the Pr-Mg-Ir-Sn compound PrMgIrSn (F-43m, no. 216) was studied in DFT-r2SCAN (remark: 4f moments left out), where its net spin moment equals 0.00 Bohr magnetons per atom. Ca2FeO3Br (P4/nmm, no. 129) was studied in DFT-r2SCAN, where its theoretical electronic band gap equals 1.93 eV. Within DFT-r2SCAN, the sodium chromium fluoride Na2CrF6 (P42/mnm, no. 136) is found to have a V/N of 13.1 Å³/atom. Within DFT-PBE, the U-Pt-In compound UPtIn (P63/mmc, no. 194) is found to have an E_f of -0.46 eV/atom. Mg2PtSi (P63/mmc) was studied in DFT-r2SCAN, where its modulus of elasticity in shear equals 68 GPa and its Young's modulus of elasticity equals 169 GPa. Cs3PO4 (P21/m) was studied in G₀W₀@r²SCAN, where its theoretical E_g,dir − E_g (G0W0, no excitonic effects) equals 0.00 eV. the manganese rhenium bromide MnReBr6 (P-31m, no. 162) was studied in r²SCAN+U, where its net spin moment equals 0.00 Bohr magnetons per atom. Within DFT-r2SCAN, the Y-Au-Be compound YAu2Be2 (I4/mmm, no. 139) is found to have a V/N of 16.6 Å³/atom. Within DFT-r2SCAN, the lithium neodymium ruthenium oxide LiNd2RuO6 (P21/c, no. 14) is found to have a spin polarisation of the current along its most favourable direction of 0.0 %, a max. AM spin splitting of 0.00 eV, an avg. altermagnetic splitting ΔE_avg of 0.000 eV and an energy gain of the most stable altermagnetic configuration over the lowest non-altermagnetic one of -0.6 meV per magnetic atom. Within DFT-r2SCAN, CuFeGe2O6 (C2/c, no. 15) is found to have a net spin moment of 0.00 Bohr magnetons per atom. Within DFT-PBE, the cesium lanthanum chloride Cs3LaCl6 (P21/c, no. 14) is found to have a V/N of 42.1 Å³/atom. the Yb-Au compound YbAu (Pnma, no. 62) was studied in DFT-r2SCAN, where its E_f equals -0.95 eV/atom. orthorhombic CsPbCl3 (Pnma, no. 62) was studied in DFT-r2SCAN, where its E_f equals -1.78 eV/atom. the potassium palladium sulfide K2Pd3S4 (Fmmm, no. 69) was studied in DFT-r2SCAN, where its E_f equals -0.84 eV/atom. Within DFT-r2SCAN, D022-ScAl3 is found to have an E_f of -0.38 eV/atom. In the lab, ScAl3 (L12 ordered cubic, Pm-3m) shows a formation enthalpy of -174 kJ/mol (300 K). the barium manganese fluoride BaMnF6 (R-3m, no. 166) was studied in r²SCAN+U (remark: the magnetic order is undecided), where its net spin moment equals 0.38 Bohr magnetons per atom.